compound & symmetry & system & theory & remark & magnetic moment [μB per atom] & lab value \\
\hline
Fe3Pt & - & (111) slab, about 11 Å thick, with Ru for the outermost Fe & PBE & - & 1.1 & - \\
MnCo3PtNi3 & P-4m2 & - & PBE & - & 1.2 & - \\
Co3Ga & P6_3/mmc & (0001) surface plane, 4.0 Å film & r2SCAN & - & 1.3 & - \\
fcc Ni & - & (111) surface plane, 10.0 Å film & PW91 & - & 0.6 & - \\
IrCo2Ni & Pmmm & (110) surface plane, 4.2 Å film & PW91 & not the ground state & 1.3 & - \\
NiFe & P4mm & (110) surface plane, 5.3 Å film & PBE & - & 1.8 & - \\
Cr2CN & P-3m1 & (0001) surface plane, 8.1 Å film & PBEsol & - & 0.0 & - \\
NiSi2 & - & (111) slab, about 12 Å thick, with V for the outermost Si & PBEsol & - & 0.2 & - \\
VPtSi & F-43m & (110) surface plane, 8.1 Å film & LDA & - & 0.2 & - \\
CoCrS2Br2 & Pmm2 & sheet, 1 layer & r2SCAN & - & 0.5 & - \\
KMnP & P4/nmm & - & PBE & not the ground state & 0.6 & - \\
KTiSe2 & R3m & (11-20) surface plane, 7.5 Å film & PBE & - & 0.3 & - \\
FeCoB2 & Pmn2_1 & - & PBE & - & 0.3 & - \\
rutile VO2 & P42/mnm & (001) surface, 7.0 Å film & LDA & - & 0.1 & - \\
NiPd3 & Pm-3m & - & LDA & doubtful & 0.3 & - \\
CoFe & - & (010) slab, about 12 Å thick ({110} on the underlying cubic axes) & PBE & - & 2.2 & - \\
2H-VS2 & P6_3/mmc & ultrathin sheet, 4 layers & LDA & - & 0.1 & - \\
PtNi3 & C2/c & (001) surface, 5.5 Å film & LDA & - & 0.6 & - \\
Fe & - & (110) film, about 10 Å thick, with Ru for the outermost Fe & WC & - & 1.5 & - \\
MgCdZnCuO4 & Pm & - & PBEsol & - & 0.1 & - \\
quaternary Heusler VFeCoAl & - & (110) surface plane, 4.0 Å film & r2SCAN & doubtful & 0.3 & - \\
TiFeSb4 & I422 & (100) surface, 13.3 Å film & PBE & - & 0.4 & - \\
Fe3Ni5B4 & Pm & - & PBE & - & 0.6 & - \\
WCo & P-6m2 & (11-20) surface plane, 5.4 Å film & PBEsol & - & 0.3 & - \\
Fe2Mn & I4/mmm & (001) surface plane, 5.3 Å film & r2SCAN & - & 3.0 & - \\
FeCo2Pt & Pmmm & (110) surface plane, 6.3 Å film & PBE & - & 1.7 & - \\
MnCo3 & P4/mmm & - & r2SCAN & - & 2.2 & Co0.75Mn0.25 (alloy, Fm-3m): saturation moment per atom 0.5 μB (magnetisation) \\
CoCu2 & - & (001) slab, about 11 Å thick, with Ni for the outermost Cu & PBEsol & - & 0.8 & - \\
L12 Fe3Pd & - & (111) surface plane, 4.3 Å film & PBE & - & 2.2 & - \\
ScVSi4 & - & (110) slab, about 8 Å thick (on the ordered crystal's own axes), with La for the outermost Sc & PBEsol & doubtful: the cells may differ in a second way, such as a distortion that only some of them made, so their differences needn't come from the stated change & 0.1 & - \\
Fe2Ni & P-3m1 & (10-10) surface, 13.5 Å film & LDA & doubtful & 1.8 & - \\
TiFe3Co2 & Cmmm & (100) surface plane, 6.0 Å film & AM05 & doubtful & 1.6 & - \\